Calculated properties

Calculations on ordered SnS1.5Se0.5 in No. 12 with r2SCAN+D3(BJ) yield a heat of formation of -0.54 eV/atom.

Calculations on Ca3Al3Ge2NbO14 in No. 150 with r2SCAN yield a ρ_calc of 3.914 g/cm3, a nearest-neighbor distance averaged over all atoms of 1.850 angstrom, a unit-cell edge length a of 8.088 angstrom, a cell parameter along the c axis of 4.968 angstrom and an avg. NN distance at the Ge site (4 neighbors) of 1.755 angstrom.

With TASK, we obtain for cesium thallium aluminum chloride (Cs2TlAlCl6) in No. 225 an electron effective mass of 0.49 m₀.

With r2SCAN, we obtain for ordered W0.5Mo0.5O3 in No. 160 ((0001) in-plane biaxial strain of -1.5%, no out-of-plane cell relaxation) (remark: doubtful) a harmonic average of the effective mass of holes over crystal directions of 1.622 m₀.

With r2SCAN+D3(BJ), we obtain for CSe2 (carbon diselenide) in No. 136 (3 GPa) an electron effective mass of 0.65 m₀.

With LDA, we obtain for MgZnPbCrO6 in No. 146 (remark: doubtful) an electron effective mass of 2.02 m₀.

Calculations on the Nb-Cr-Mo compound Nb3Cr2Mo3 in No. 71 with PBEsol yield a θ_D from elastic constants of 441.8 K.

With MACE-MPA-0 (machine-learned potential), we obtain for the Mg-Ni-Ag compound Mg6Ni2Ag in No. 164 a bulk modulus K of 59 GPa.

Calculations on Hg4SSeTe2 in P1 with Stillinger-Weber (force field) yield an isotropic shear modulus μ (Hill approximation) of 16.65 GPa, a Young's modulus (Voigt–Reuss–Hill average) of 44.87 GPa, a maximum zone-centre phonon frequency ω_max of the modelled cell of 327.0 cm-1, a relative energy vs. I-42m ordering of -0.890 meV/atom, a Hill-averaged Poisson ratio of 0.348 and a longitudinal wave speed c_L in a polycrystal of 2.967 km/s.

With HISS, we obtain for MnRu2Co3 in C2/m an electronic density of states near the Fermi level (within about 0.2 eV) of 0.331 states/eV per atom, a DOS spin polarization near E_F of -0.79 % and a maximum site-projected spin moment of 3.770 Bohr magnetons.

With HSE06, we obtain for GaAl2As3 in P3m1 a heat of formation of -0.58 eV/atom.

With SevenNet-l3i5+D3(BJ) (machine-learned potential), we obtain for CdHg3MgTe5 in R3m (at 4.5 GPa) a mean atomic volume of 31.6 Å3/atom.

With r2SCAN+D3(BJ), we obtain for ordered PtS0.2Se1.6Te0.2 in No. 156 ((0001)-plane biaxial strain: +2%) an electronic density of states near the Fermi level (within about 0.4 eV) of 0.283 states/eV per atom, an energy relative to the unstrained structure of 8.978 meV/atom and a mean in-plane stress (negative in compression) of 3.299 GPa.

Calculations on the Nb-W-Mo compound NbW2Mo8 in No. 12 ((010)-plane biaxial strain: -2.4%) with HSE06 yield an electronic density of states near the Fermi level (within about 0.4 eV) of 0.400 states/eV per atom, an energy relative to the unstrained structure of 34.93 meV/atom and a mean in-plane stress (negative in compression) of -15.35 GPa.

Calculations on OsO2F4 in No. 169 with r2SCAN+D3(BJ) (remark: without LO-TO splitting) yield an ω_max(Γ) of 1022 cm-1.

Calculations on the U-Ni-Sn compound UNiSn5 in No. 123 with HSE06 yield a magnetic moment of 0.38 μB/atom.

With TPSS, we obtain for TiClI3 in No. 186 a theoretical direct band gap of 2.058 eV.

Calculations on Pb4Cd2Se5Te in P-3m1 with B3LYP yield a theoretical electronic band gap of 1.24 eV.

With r2SCAN, we obtain for the Ti-Rh-Co-Cd compound TiRhCoCd in No. 216 a heat of formation of -0.27 eV/atom.

Calculations on PdNi2 in P-3m1 (+1.5% biaxial strain in the (0001) plane, other dimensions held) with PBEsol yield an electronic density of states near the Fermi level (within about 0.2 eV) of 1.714 states/eV per atom, an average electron speed at the Fermi level of 2.477 10⁵ m/s, a DOS spin polarization near E_F of -78.00 %, a maximum site-projected spin moment of 0.749 Bohr magnetons, an orbital magnetic moment of the most magnetic element of 0.069 Bohr magnetons and an energy relative to the unstrained structure of 7.798 meV/atom.

Calculations on Ga2S2Se in R-3m with r2SCAN+D3(BJ) yield a ρ_calc of 4.777 g/cm3, a nearest-neighbor distance averaged over all atoms of 2.426 angstrom, a unit-cell edge length a of 3.579 angstrom, a cell parameter along the c axis of 26.56 angstrom and an avg. NN distance at the Ga site (3 neighbors) of 2.347 angstrom.

With LDA (VWN), we obtain for ZrPt7 in Fm-3m an electronic density of states near the Fermi level (within about 0.2 eV) of 1.032 states/eV per atom.

Calculations on In5N3As2 in No. 139 with SevenNet-l3i5 (machine-learned potential) yield a mean atomic volume of 17.8 Å3/atom.

With SCAN+rVV10, we obtain for ordered Sc0.6Ga0.4N in No. 119 a theoretical direct band gap of 2.418 eV.

Calculations on the Fe-Pt-Pd-Ni compound Fe5PtPdNi3 in No. 99 with PET-OMat-S (machine-learned potential) yield a lowest zone-centre optic mode frequency (negative when imaginary) of 57.40 cm-1.

With HSE06, we obtain for PbCdSTe in I-4m2 a heat of formation of -0.41 eV/atom.

Calculations on barium iron platinum oxide (BaFePtO6) in No. 163 (in the ferromagnetic phase) with WC yield a magnetic moment of 0.24 μB/atom.

With HSE06, we obtain for ordered PbHgS1.5Te0.5 in No. 160 a theoretical direct band gap of 1.126 eV.

With PET-OMAD-S (machine-learned potential), we obtain for the Cu-Zn-Pb compound Cu5Zn4Pb in No. 123 a mean atomic volume of 13.9 Å3/atom.

Calculations on manganese mercury selenide (MnHg3Se4) in No. 215 (spin polarization neglected) with MS-PBEl yield an electronic density of states near the Fermi level (within about 0.4 eV) of 0.470 states/eV per atom and an energy relative to the FM-initialized state of 2185 meV per Mn atom.

With optB88-vdW, we obtain for zinc tin phosphide (ZnSnP14) in No. 62 (uniaxial strain ∥ [010]: -1.5%) a theoretical direct band gap of 1.308 eV. In experiments on unstrained ZnSnP14 (Pnma), the band gap is 1.6 eV.

Calculations on Ba3SrFe2O9 in P-3m1 with PBEsol yield a bulk modulus K of 92 GPa.